Formula	Symmetry	Case	Theory	Remark	Result	experimental value
Hf₂Mn₂Si₄VZr	Cm	under uniaxial strain of +0.8% in the [010] direction	HSE	-	DOS within ~0.2 eV of EF 0.338 states/eV per atom; strain energy per atom 0.723 meV per atom; stress along the uniaxial loading direction (positive for tension) 1.724 GPa	-
Co₂Pt	Cmcm	-	GGA-PBEsol	-	longest center-to-vertex distance in the Co coordination polyhedron 2.742 angstrom	-
Y4Ir7Pb6	Im-3m	+1% uniaxial strain along [001], other dimensions held	HSE	-	theoretical E_gap 0.0 eV	-
Ag₅Cu₂	I4/mmm	-	MACE-MPA-0 (machine-learned potential)	-	V/N 16 Å³/atom	-
3R delafossite CuO₂Y	-	-	OFR2	doubtful	directionally averaged hole effective mass (harmonic mean) 2.515 m_e	-
C4H10N4Se2	P21/c	-	DFT-LDA	doubtful: it includes the strain energy of another functional's geometry	E_form -0.3 eV atom⁻¹	-
Ba₂O₆SbTl	Fm3̄m	(001) in-plane biaxial strain of -1.5%	HSE	-	theoretical E_gap 1.3 eV	-
Mn2Fe3Co5	P4/mmm	-	PBEsol+DMFT	-	maximum dynamically screened moment of a d shell in the paramagnetic state 1.503 μB; max. instantaneous d moment 2.243 μB; quasiparticle mass renormalization 2.385	-
lithium hexafluorostannate	P321	-	HSE	-	theoretical lowest direct bandgap 7.968 eV	-
ordered PbSe₀.₅S₁.₅	Pma2	-	r²SCAN	doubtful: the gap is so narrow that the bands may be inverted	directionally averaged hole effective mass (harmonic mean) 0.203 m_e	-
Cd₅S₆SeZn₂	R3m	under uniaxial strain of -3% in the [0001] direction	Stillinger-Weber (force field)	-	strain energy per atom 7.735 meV per atom; stress along the uniaxial loading direction (positive for tension) -3.475 GPa	-
Be₂Cd₃SSe₄	I4̄m2	(001) in-plane biaxial strain of +3%	HSE	-	V/N 24 Å³/atom	-
AlCuMg₂Te₄	I4̄2m	-	SCAN	doubtful: it includes the strain energy of another functional's geometry	E_form -0.7 eV atom⁻¹	-
Li14P2N6O3	P-3	+2.4% biaxial strain in the (0001) plane	HSE06@PBE	-	theoretical E_gap 4.9 eV	-
Co₇Fe₂Pt₃	Cm	-	vdW-DF2	-	DOS within ~0.4 eV of EF 0.990 states/eV per atom; degree of spin polarisation around EF -55.90 %; highest spin magnetic moment among all atomic sites 2.714 μB	-
Cd₅Hg₂STe₆	Cm	-	Stillinger-Weber (force field)	-	V/N 32 Å³/atom	-
RbCuInF6	P312	-	r²SCAN	-	V/N 18 Å³/atom	-
Fe₂Ga₄NiY	R3̄m	-	r²SCAN	-	single-crystal elastic constant C13 62.39 GPa; single-crystal elastic constant C33 136.1 GPa; single-crystal elastic constant C44 45.12 GPa; highest spin magnetic moment among all atomic sites 2.599 μB; Poisson's ratio (Voigt–Reuss–Hill average) 0.324; longitudinal sound velocity vl (polycrystalline) 4.739 km/s	-
GePt₃Y	P4mm	-	HSE	without LO-TO splitting	highest optical phonon frequency at Γ 303 cm^-1	-
NiRuSi	P4/nmm	at the lattice parameters of PtNiSi	HSE	-	magnetic moment 0.6 μ_B/atom	-
C₆H₅FN₂	P1̄	at 3 GPa	r²SCAN+D3(BJ)	-	cell parameter a 5.608 angstrom; b lattice parameter 6.522 angstrom; cell parameter along the c axis 7.627 angstrom; density 1.714 g cm⁻³; mean nearest-neighbour distance 1.124 angstrom; d_min(N–first shell) 1.152 angstrom	-
B2 iron monoaluminide	-	under uniaxial strain of +1% in the [110] direction	GGA-PBEsol	-	V/N 12 Å³/atom	unstrained FeAl (Pm-3m): volume 12.32 Å³/atom (diffraction)
C₆Mo₂Si₃W	P3m1	-	PET-OMat-S (machine-learned potential)	-	bulk modulus 213 GPa	-
C₃NbTa₂	Cmmm	-	PET-OMat-S (machine-learned potential)	-	G_VRH 174.0 GPa; modulus of elasticity (Hill average) 439.1 GPa; highest Gamma-point phonon wavenumber of the calculated cell 606.4 cm^-1; configurational energy (Cmcm ordering taken as zero) 0.895 meV per atom; Poisson's ratio (Voigt–Reuss–Hill average) 0.262; longitudinal sound velocity vl (polycrystalline) 6.695 km/s	-
GaMn₄Nb₄Ni₄Tl₃	P4̄3m	-	MACE-MPA-0 (machine-learned potential)	not the ground state	E_form 0.1 eV atom⁻¹	-
WMo5N3	P3m1	-	r²SCAN	-	E_form -0.3 eV atom⁻¹	-
Al₂GeMnO₆	R3	-	GGA-PBEsol	-	bulk modulus 211 GPa	-
AgAlS₄Sn	C2	-	HSE	-	V/N 24 Å³/atom	-
CoFeHf₈Zn₂	I4/mmm	-	r²SCAN	-	E_form -0.2 eV atom⁻¹	-
Ni8As2P	C2/m	+0.8% biaxial strain in the (001) plane	MACE-MPA-0 (machine-learned potential)	-	strain energy per atom 0.974 meV per atom; mean in-plane stress σ∥ (positive = tensile) 1.629 GPa	-
Cr₃Fe	P6₃/mmc	-	MEAM (force field)	-	single-crystal elastic constant C44 27.68 GPa; Poisson's ratio (Voigt–Reuss–Hill average) 0.416; longitudinal sound velocity vl (polycrystalline) 5.558 km/s; transverse elastic wave velocity in the polycrystal 2.107 km/s; elastic Debye temperature θD 310.7 K	-
Co3AsO8	R-3m	-	PET-OMat-S (machine-learned potential)	-	single-crystal elastic constant C44 65.11 GPa; Poisson's ratio (Voigt–Reuss–Hill average) 0.253; longitudinal sound velocity vl (polycrystalline) 6.047 km/s; transverse elastic wave velocity in the polycrystal 3.478 km/s; elastic Debye temperature θD 522.8 K	-